Sn4CdSe5 (space group I4), on the lattice of Sn4GeSe5 by LDA → calculated energy band gap 0.00 eV
BeLiP (space group P-6m2) by RPA@r2SCAN → formation energy per atom -0.59 eV per atom
MnCo (space group Pm-3m), +1.2% biaxial strain in the (110) plane by MEAM (force field) → average volume per atom 11.5 Å³/atom
Ag$_{2}$HfPt (space group I4/mmm) by HISS → electronic DOS in a window of about ±0.2 eV centered on the Fermi energy 0.264 states/eV per atom, avg. Fermi velocity v$_{F}$ 6.855 10⁵ m/s
CaO$_{6}$WZn$_{2}$ (space group R3) by GAM → average high-frequency dielectric constant 4.623, static refractive index n(0) averaged over directions 2.150, birefringence (n$_{e}$ − n$_{o}$) -0.048
Cd4ZnTe5 (space group I-4m2) by LC-ωPBE → calculated energy band gap 6.19 eV; vs measured: Cd0.8Zn0.2Te (alloy, F-43m): optical gap = 1.57 eV (300 K, transmission cut-on energy, optical transmission)
Ni$_{2}$Sc$_{3}$Zn (space group P4/mmm) by PBEsol → a-axis length 3.181 Å, c 9.563 Å, calculated density 5.451 g/cm3, average distance from each atom to its closest neighbor 2.728 Å, minimum distance from Zn to its nearest neighbors 2.850 Å, longest Zn bond length in the first coordination shell 3.238 Å
NbNi$_{5}$ (space group F-43m), at 2 GPa by r2SCAN+rVV10 → electronic DOS in a window of about ±0.2 eV centered on the Fermi energy 0.714 states/eV per atom
PtSbTe (space group Pmn2$_{1}$) by N12 → average volume per atom 24.3 Å³/atom
H$_{6}$IrLa (space group R-3m), -2.4% biaxial strain in the (11-20) plane by vdW-DF-cx → calculated energy band gap 2.18 eV
Mg3Zn2O5 (space group R-3m) by PBEsol → lowest optical phonon frequency at Γ (imaginary shown as negative) 91.58 1/cm, average high-frequency dielectric constant 3.841, mean κ$_{lat}$ (T = 300 K) 9.638 W/(m·K), phonon thermal conductivity perpendicular to the c-axis at room temperature 11.27 W/(m·K), phonon thermal conductivity along the c-axis at room temperature 6.373 W/(m·K), average κ$_{L}$ at room temperature (isotopically pure) 9.885 W/(m·K)
PdSi$_{2}$V$_{2}$ (space group Immm) by PBEsol → lowest optical phonon frequency at Γ (imaginary shown as negative) 118.6 1/cm
NbSSe$_{3}$W (space group P3m1), at 2 GPa by HSE06+D3(BJ) → electronic DOS in a window of about ±0.2 eV centered on the Fermi energy 0.333 states/eV per atom
Ta$_{2}$TiW (space group Fm-3m) by HSE06 → formation energy per atom 0.01 eV per atom
HgO (space group P3$_{2}$21) by r2SCAN+D3(BJ) → average volume per atom 16.3 Å³/atom; vs measured: HgO (Imm2): volume = 16.13 Å³/atom (diffraction)
Cr$_{3}$MoRu$_{2}$ (space group R-3m) by HSE06 → electronic DOS in a window of about ±0.4 eV centered on the Fermi energy 0.603 states/eV per atom, G$_{H}$ 126.5 GPa, Hill Young's modulus E$_{H}$ 331.8 GPa, frequency of the highest optical mode at Γ in the computed cell 400.5 1/cm, mixing energy relative to Cr$_{2}$Ru and Mo$_{2}$Ru in the Fd-3m structure 13.75 meV per atom, Poisson's ratio (Hill) 0.312
Al$_{2}$Co$_{6}$InZr$_{3}$ (space group Immm) by PBEsol → formation energy per atom -0.46 eV per atom
Au$_{2}$Cs$_{3}$KP$_{2}$ (space group Pm) by r2SCAN → average volume per atom 33.7 Å³/atom
GeO$_{8}$SSe (space group Cm) by PBEsol+D3(BJ) → average volume per atom 13.3 Å³/atom
AgBr$_{3}$I$_{2}$Tl$_{4}$ (space group C2/m) by PET-MAD-S 1.6 (machine-learned potential) → lowest optical phonon frequency at Γ (imaginary shown as negative) -27.20 1/cm
BiCdCl$_{6}$Cs (space group P312), on the lattice of TlCdBiCl6 by PET-OMAD-S (machine-learned potential) → lowest optical phonon frequency at Γ (imaginary shown as negative) -27.71 1/cm
P$_{4}$Se$_{3}$Ta$_{4}$Te (space group C2) by vdW-DF-C09 → calculated energy band gap 0.00 eV
TiHf3B4 (space group Pmm2) by r2SCAN → calculated density 10.52 g/cm3, average distance from each atom to its closest neighbor 2.173 Å, a-axis length 3.180 Å, lattice parameter b 3.454 Å, c 9.005 Å, average Hf-site bond length (7 nearest neighbors) 2.526 Å
As$_{2}$MgSn (space group Pna2$_{1}$) by r2SCAN+D3(BJ) → hole eff. mass (directional harmonic avg.) 0.263 m0
Co$_{4}$RhTi (space group F-43m) by PBEsol → incompressibility 227 GPa
AgCd$_{3}$Ir$_{2}$ (space group P4/mmm) by PBEsol (remark: without LO-TO splitting) → top zone-centre optical mode 185 1/cm
CoSn (space group P6$_{3}$/mmc) by SOGGA → formation energy per atom -0.10 eV per atom; vs measured: CoSn (P6/mmm): formation enthalpy = -7 kcal/mol (298 K)
Cu$_{2}$NiSn (space group P4/mmm) by PBEsol → electron-phonon resistivity at 300 K 8.7 μΩ-cm
BCaPd$_{3}$ (space group P4mm), +1.5% shear strain between [001] and [110] by r2SCAN → average distance from each atom to its closest neighbor 2.265 Å, minimum distance from Ca to its nearest neighbors 2.883 Å, longest Ca bond length in the first coordination shell 3.290 Å
HfN$_{2}$Zr (space group P4/mmm) by PBEsol → ω$_{p}$ ∥ c 9.097 eV, ρ$_{0λ}$ averaged over transport directions 6.497 10⁻¹⁶ Ω m², (ρλ)_ab 6.508 10⁻¹⁶ Ω m², ρλ figure of merit for c-axis transport 6.475 10⁻¹⁶ Ω m², structural energy difference relative to the P63/mmc form 37.99 meV per atom, Poisson's ratio (Hill) 0.253
CaCd$_{3}$Te$_{5}$Zn (space group R3m) by HSE06 → calculated min. direct gap 1.749 eV
Al$_{2}$Mo$_{3}$ (space group P4/mbm) by PET-MAD-S 1.6 (machine-learned potential) (remark: without LO-TO splitting) → top zone-centre optical mode 528 1/cm